Computed values

Within DFT-HSE06, the neutral V_Te defect (site 1 of 3) in Hg4ZnSe2Te3 (Imm2, #44) (30-site supercell) is found to have a computed widest gap in the density of states around E_F of 0.839 eV and a computed gap between the highest occupied and lowest unoccupied levels of 0.839 eV. Within DFT-HSE06, the neutral V_S defect in CuBiSF2 (Cmcm, #63) (30-site supercell) is found to have a computed widest gap in the density of states around E_F of 2.505 eV and a computed gap between the highest occupied and lowest unoccupied levels of 2.505 eV. Within DFT-HSE06, the I_Te defect (site 3 of 4) in Cd2ZnSeTe2 (P3m1, #156) (1 of 16 replaced) is found to have a computed widest gap in the density of states around E_F of 1.242 eV and a computed gap between the highest occupied and lowest unoccupied levels of 0.000 eV. When undoped Ti2O3 (corundum, R-3c) is measured, the band gap is 0.1 eV (earlier experiment). Hf substituting for Ti (site 2 of 2) in Th2S3-type Ti2O3 (Pnma) (4.17% Hf) was studied in evGW0@r²SCAN (remark: doubtful), where its computed widest gap in the density of states around E_F equals 0.843 eV and its computed gap between the highest occupied and lowest unoccupied levels equals 0.843 eV. Within r²SCANh, the neutral V_Te defect (next to 2 Cd and 2 Hg) in CdHg2SeTe2 (Imm2, #44) (30-site supercell) is found to have a computed widest gap in the density of states around E_F of 0.990 eV and a computed gap between the highest occupied and lowest unoccupied levels of 0.990 eV. GaAl2B2N5 (Imm2) was studied in DFT-HSE06, where its computed widest gap in the density of states around E_F equals 4.001 eV and its computed gap between the highest occupied and lowest unoccupied levels equals 4.001 eV. The neutral V_Cd defect in CdZn3S3Se (P3m1, #156) (32-site supercell) was studied in DFT (LDA) (remark: doubtful: the moment doesn't fit the electron count, so bands are partly filled on this k-mesh), where its computed widest gap in the density of states around E_F equals 1.494 eV and its computed gap between the highest occupied and lowest unoccupied levels equals 0.000 eV. Within GW (G0W0@r²SCAN), the neutral V_O defect (next to 3 Sc and 3 Zn) in Sc2Zn2O5 (P-3m1, #164) (36-site supercell) is found to have a computed widest gap in the density of states around E_F of 3.143 eV and a computed gap between the highest occupied and lowest unoccupied levels of 3.143 eV. Within HISS, the neutral Cu_i defect in BaMo2F8 (Immm, #71) (33-site supercell) (remark: not the ground state) is found to have a computed widest gap in the density of states around E_F of 3.757 eV, a computed gap between the highest occupied and lowest unoccupied levels of 3.757 eV, a total magnetization of the cell of 19 μB and a maximum site-projected spin moment of 2.396 μB. Within optB86b-vdW, the Pt_Ag defect in CsRb2Ag3Bi2 (R-3m, #166) (1 of 12 replaced) is found to have a computed widest gap in the density of states around E_F of 0.694 eV and a computed gap between the highest occupied and lowest unoccupied levels of 0.000 eV. The neutral V_Cd defect (site 2 of 4) in Cd4Zn2S3Te3 (P1, #1) (24-site supercell) was studied in r²SCAN+rVV10, where its computed widest gap in the density of states around E_F equals 0.808 eV and its computed gap between the highest occupied and lowest unoccupied levels equals 0.000 eV. Within DFT-HSE06, CaYCuSTe2 (Cmcm) is found to have a computed widest gap in the density of states around E_F of 1.173 eV and a computed gap between the highest occupied and lowest unoccupied levels of 1.173 eV. The Al_In defect (next to 4 As) in In2Ga5P2As5 (P1, #1) (1 of 4 replaced) was studied in TASK, where its computed widest gap in the density of states around E_F equals 1.751 eV and its computed gap between the highest occupied and lowest unoccupied levels equals 1.751 eV. In experiments on undoped LaAlO3 (perovskite, R-3c), the band gap is 5.6 eV. Within DD-r²SCANH, the Na_Al defect in rhombohedral perovskite LaAlO3 (1 of 8 replaced) is found to have a computed widest gap in the density of states around E_F of 5.748 eV, a computed gap between the highest occupied and lowest unoccupied levels of 0.000 eV, a total magnetization of the cell of 2 μB and a maximum site-projected spin moment of 0.135 μB. Experiment gives BaSnO3 (cubic perovskite, Pm-3m) a band gap of 2.99 eV (single crystal, 298 K, indirect, melt-grown, undoped, optical absorption). Within DD-r²SCANH, the Se_Sn defect in cubic BaSnO3 (1 of 8 replaced) is found to have a computed widest gap in the density of states around E_F of 3.878 eV and a computed gap between the highest occupied and lowest unoccupied levels of 3.878 eV. Within DFT-r2SCAN, a neutral H vacancy (site 2 of 2) in Cs5H4Br (C2/m) (30-atom cell) is found to have a computed widest gap in the density of states around E_F of 2.205 eV and a computed gap between the highest occupied and lowest unoccupied levels of 0.808 eV.